{"compound": "LiCoF4", "space_group": "P21/c, no. 14", "method": "DFT (PBE)", "lattice parameter a [angstrom]": 5.517, "cell length b [angstrom]": 4.736, "cell length c [angstrom]": 5.653, "ρ [g/cm^3]": 3.515, "average nearest-neighbour interatomic distance [angstrom]": 1.925, "conventional unit cell angle β [deg]": 114.9, "observed": "a = 5.435, b = 4.653, c = 5.539 Å (170 K, neutron powder diffraction, on the paper's own axes)"}
{"compound": "TiCo2Al", "space_group": "P4/mmm, no. 123", "system": "-1.6% uniaxial strain along [001]", "method": "DFT (PBEsol)", "lattice parameter a [angstrom]": 2.945, "cell length c [angstrom]": 5.519, "ρ [g/cm^3]": 6.687, "average nearest-neighbour interatomic distance [angstrom]": 2.497, "shortest Ti–neighbor distance in the first coordination shell [angstrom]": 2.496, "first-shell Ti bond distance (max.) [angstrom]": 2.945}
{"compound": "GdTlMo2O8", "space_group": "P4/nnc", "method": "PBE+U", "lattice parameter a [angstrom]": 6.348, "cell length c [angstrom]": 9.536}
{"compound": "V2OTeI2", "space_group": "P4mm", "system": "at 4 GPa", "method": "r2SCAN+rVV10", "lattice parameter a [angstrom]": 3.840, "cell length c [angstrom]": 8.545, "ρ [g/cm^3]": 6.580, "average nearest-neighbour interatomic distance [angstrom]": 2.477, "shortest V–neighbor distance in the first coordination shell [angstrom]": 1.938, "first-shell V bond distance (max.) [angstrom]": 1.938}
{"compound": "forsterite (Mg2SiO4)", "space_group": "Pnma", "system": "+0.8% uniaxial strain along [100]", "method": "r2SCAN meta-GGA", "lattice parameter a [angstrom]": 10.24, "cell length b [angstrom]": 5.950, "cell length c [angstrom]": 4.742, "ρ [g/cm^3]": 3.234, "average nearest-neighbour interatomic distance [angstrom]": 1.756, "shortest Si–neighbor distance in the first coordination shell [angstrom]": 1.617, "observed": "Mg2SiO4 (Pnma): a = 10.19, b = 5.978, c = 4.753 Å (diffraction, on the paper's own axes); unstrained Mg2SiO4 (forsterite, Pnma): density = 3.214 g/cm³ (at STP)"}
{"compound": "CoNi3GeSi3", "space_group": "Pm", "system": "+1% biaxial strain in the (001) plane", "method": "DFT (PBEsol)", "lattice parameter a [angstrom]": 5.249, "cell length b [angstrom]": 3.291, "cell length c [angstrom]": 5.632, "ρ [g/cm^3]": 6.688, "average nearest-neighbour interatomic distance [angstrom]": 2.280, "shortest Ge–neighbor distance in the first coordination shell [angstrom]": 2.321}
{"compound": "AuAlCl4", "space_group": "C2/m, no. 12", "method": "PBE+D3(BJ)", "lattice parameter a [angstrom]": 11.63, "cell length b [angstrom]": 3.451, "cell length c [angstrom]": 7.058, "ρ [g/cm^3]": 4.378, "average nearest-neighbour interatomic distance [angstrom]": 2.393, "conventional unit cell angle β [deg]": 101.8}
{"compound": "Ba2ZrTiO6", "space_group": "Fm-3m, no. 225", "system": "-0.5% uniaxial strain along [111]", "method": "r2SCAN meta-GGA", "lattice parameter a [angstrom]": 8.189, "ρ [g/cm^3]": 6.167, "average nearest-neighbour interatomic distance [angstrom]": 2.180, "shortest Zr–neighbor distance in the first coordination shell [angstrom]": 2.106, "first-shell Zr bond distance (max.) [angstrom]": 2.106, "mean transverse normal strain [%]": 0.120}